DFT results

At the r²SCAN+rVV10 level, ThBiAs (I4/mmm) shows a volume of 27.9 Å³ per atom.
According to r²SCAN+rVV10, NaPS3 (R3c) has a volume of 24.9 Å³ per atom.
According to r²SCAN, CuBaH3 (I4/mcm) has a volume of 12.3 Å³ per atom.
According to r²SCAN, CuLuCs2Br6 (Fm-3m) has a volume of 32.3 Å³ per atom.
According to r²SCAN+rVV10, SnCa2AsBr5 (P3m1) has a volume of 32.1 Å³ per atom.
According to r²SCAN, Cu2TlSe2 (I4/mmm) has a volume of 21.3 Å³ per atom.
At the r²SCAN level, TlTi2C MAX phase shows a volume of 15.3 Å³ per atom.
According to r²SCAN, ZrCaO2 (R-3m) has a volume of 12.5 Å³ per atom.
According to r²SCAN+rVV10, Pb3Te2Br2 (C2/m) has a volume of 36.1 Å³ per atom.
In the lab, Tl4V2O7 (P-3m1) shows a volume of 18.17 Å³/atom (293 K, diffraction). According to r²SCAN+rVV10, Tl4V2O7 (thallium pyrovanadate) (R-3m) has a volume of 19.9 Å³ per atom.
According to r²SCAN+rVV10, Pd4AuTl2Se2 (P4/mmm) has a volume of 19.6 Å³ per atom.
At the r²SCAN+D4 level, HgBrF (P-3m1) shows a volume of 27.9 Å³ per atom.
According to HSE, Pb2NaIO6 (Fm-3m) has a volume of 13.7 Å³ per atom.
At the r²SCAN level, AlNiLi2 (F-43m) shows a volume of 12.7 Å³ per atom.
According to r²SCAN+rVV10, Bi2BrF5 (Pm) has a volume of 16.1 Å³ per atom.
At the LAK level, RaSrSi (Pnma) shows a volume of 38.5 Å³ per atom.
At the r²SCAN level, BaN3F (P4/nmm) shows a volume of 16.6 Å³ per atom.
According to r²SCAN+rVV10, K2SnSiH6 (Pm) has a volume of 16.9 Å³ per atom.
According to r²SCAN+rVV10, Bi5RbTe8 (C2/m) has a volume of 37.8 Å³ per atom.
According to r²SCAN, Ir3Mg2Ge (P63/mmc) has a volume of 15.9 Å³ per atom.
According to optB86b-vdW, GeAs (R3m) has a volume of 24.1 Å³ per atom.
According to r²SCAN, Pt2BaRa3 (P3m1) has a volume of 48.6 Å³ per atom.
According to r²SCAN, Ni2CaNaO4 (P2/m) has a volume of 10.4 Å³ per atom.
At the GGA-PBEsol level, ULuC2 (R-3m) shows a volume of 14.7 Å³ per atom.
At the optB86b-vdW level, HfNbCS2 (P3m1) shows a volume of 16.8 Å³ per atom.
Measurements on Li2GeO3 (Cmc21) find a volume of 10.66 Å³/atom (diffraction). At the r²SCAN+rVV10 level, Li2GeO3 (lithium metagermanate) (Cmc21) shows a volume of 10.4 Å³ per atom.
At the r²SCAN+rVV10 level, Li2Pb2Te3 (R-3m) shows a volume of 29.5 Å³ per atom.
According to r²SCAN, HfScON (P4/mmm) has a volume of 11.3 Å³ per atom.
According to r²SCAN, KZn4SnAs2 (P-6m2) has a volume of 22.8 Å³ per atom.
According to GGA-PBEsol, TcRh2 (Cmcm) has a volume of 13.6 Å³ per atom.
At the rev-vdW-DF2 level, Be2MgBr6 (Pmm2) shows a volume of 26.3 Å³ per atom.
According to r²SCAN, Al2BP3O12 (I-4) has a volume of 13.1 Å³ per atom.